First-principles data

monoclinic Ag4CdFe2SnO8 (No. 12) | r²SCAN | density: 6.87 g/cm³ | energy above competing phases: 26 meV/atom | cohesive energy: 4.07 eV/atom
Mg2GeO4 (Imma) | r²SCAN | volume: 10.2 Å³ per atom [lab value: Mg2GeO4 (Fd-3m): volume 10.01 Å³/atom (diffraction)]
orthorhombic Fe5PdGa6 (No. 71), (100) face | r²SCAN | work function: 4.52 eV
cubic PtSn2 (No. 205), no spin | r²SCAN+rVV10 | volume: 23.1 Å³ per atom [lab value: PtSn2 (Fm-3m): volume 22.25 Å³/atom (diffraction)]